{"formula": "tetragonal cupric oxide", "sg": "P4_2/mmc", "case": "(001)-plane biaxial strain: +1.6%", "xc": "PBE", "volume [Å³ per atom]": 11.6, "experimental value": "unstrained CuO (C2/c): volume = 9.85 Å³/atom (diffraction)"}